{"formula": "wolframite-type ScNbO4", "sg": "P2/c, #13", "xc": "r²SCAN+rVV10", "magnetic moment per atom [μB per atom]": 0.0}
{"formula": "BeGeN2", "sg": "I-42d, #122", "xc": "r²SCAN", "conduction-band effective mass [m0]": 0.38}
{"formula": "Ti3B4Sb", "sg": "P-6m2, #187", "xc": "phonons alone in PBEsol, at 300 K", "300 K mean free path of conduction electrons [nm]": 10.0}
{"formula": "ordered HgSe0.5S0.5", "sg": "P-4m2, #115", "xc": "r²SCAN+rVV10", "ΔEf [eV atom⁻¹]": -0.2}
{"formula": "B2 FeRh", "sg": "Pm-3m, #221", "measured": "ordered moment = 3.1 μB (ordered, for Fe, ferromagnetic phase, approximate), saturation moment per atom = 1.85 μB (CsCl-type, polycrystal, 52.0 at.% Rh; high-temperature ferromagnetic phase, extrapolated to 0 K, magnetization)", "xc": "r²SCAN", "highest magnetic moment on any atom [μB]": 3.43, "saturation magnetization [T]": 1.92, "absolute DOS spin polarization at EF [%]": 82, "energetic preference for ferromagnetism over the lowest-lying alternative ordering [meV per magnetic atom]": 56}
{"formula": "Y2WO6", "sg": "C2/c, #15", "measured": "Y2WO6 (P21/m): density = 6630 kg/m³", "xc": "r²SCAN+rVV10", "mass per unit volume [g cm⁻³]": 6.73, "energy relative to the most stable decomposition products [meV per atom]": 16, "cohesion energy [eV atom⁻¹]": 7.16}
{"formula": "Ni2CdIn2", "sg": "P-3m1, #164", "xc": "r²SCAN", "ΔEf [eV atom⁻¹]": -0.1}
{"formula": "CaAgBi", "sg": "P63mc", "xc": "r²SCAN", "ΔEf [eV atom⁻¹]": -0.7}
{"formula": "LiBiS2", "sg": "P4/nmm", "xc": "r²SCAN+rVV10", "hole effective mass in the heaviest direction [m0]": 1.47, "separation ΔE between the top valence band and the next lower band at the hole band edge [eV]": 0.22, "smallest vertical gap to the next band up among states near the conduction band edge [eV]": 0.00, "minimum VB1–VB2 splitting over states near the VBM [eV]": 0.00}
{"formula": "Li2CaSn2", "sg": "I4/mmm, #139", "case": "wavelength: 633, thickness: 10", "xc": "PBE", "minimum plasma frequency over polarization directions [eV]": 3.16, "lowest plasmon excitation energy [eV]": 11.86, "L*": 76, "spectral bandwidth of optical hyperbolicity [eV]": 0.00}
{"formula": "CuCo3O4", "sg": "Cmce, #64", "xc": "r²SCAN+U", "magnetic moment per atom [μB per atom]": 0.0}
{"formula": "HgPd2Se3", "sg": "P-3m1", "xc": "r²SCAN, from the optical spectrum", "plasma frequency of the conduction electrons [eV]": 1.98}
{"formula": "MgPdAl", "sg": "Pnma, #62", "xc": "PBE", "magnetic moment per atom [μB per atom]": 0.0}
{"formula": "Ba2PbO3", "sg": "C2, #5", "xc": "r²SCAN", "mass per unit volume [g cm⁻³]": 7.09, "cohesion energy [eV atom⁻¹]": 4.83}
{"formula": "Cs2TiP2", "sg": "Ibam, #72", "xc": "r²SCAN", "ΔEf [eV atom⁻¹]": -0.8}
{"formula": "NaCa2N", "sg": "P63/mmc", "xc": "r²SCAN", "mass per unit volume [g cm⁻³]": 1.80, "cohesion energy [eV atom⁻¹]": 3.17, "electronic density of states at the Fermi level N(EF) [per eV per atom]": 0.313}
{"formula": "As8O11", "sg": "P-1, #2", "xc": "r²SCAN", "calculated Kane parameter Ep for the transition across the lowest direct bandgap [eV]": 0.04}
{"formula": "BaIn", "sg": "Cmcm, #63", "xc": "r²SCAN", "ΔEf [eV atom⁻¹]": -0.6}
{"formula": "Y3Sc6Tl2PbC3", "sg": "C2/m", "xc": "r²SCAN", "λep⟨(ħω)²⟩ [meV²]": 121, "r2SCAN logarithmically averaged phonon energy ħω_log [meV]": 25.4}
{"formula": "NaMgF3", "sg": "Pm-3m", "xc": "HSE06", "calculated energy band gap [eV]": 8.3}
{"formula": "BaSi2", "sg": "P6/mmm, #191", "measured": "volume = 26.87 Å³/atom (diffraction)", "xc": "r²SCAN", "mean atomic volume [Å³/atom]": 25}
{"formula": "Rb4ZnSbCl3", "sg": "P63/mmc, #194", "xc": "a calculation of effective masses (r²SCAN on HSE06's structure, without spin-orbit coupling)", "remark": "or more", "maximum directional electron effective mass [m0]": 50, "hole effective mass in the heaviest direction [m0]": 50}
{"formula": "Mg2HfAl5B4", "sg": "P-6m2, #187", "xc": "r²SCAN", "mass per unit volume [g cm⁻³]": 4.05, "cohesion energy [eV atom⁻¹]": 4.61, "electronic density of states at the Fermi level N(EF) [per eV per atom]": 0.294}
{"formula": "Au2Be2Pb", "sg": "I4/mmm, #139", "xc": "r²SCAN", "ΔEf [eV atom⁻¹]": -0.1}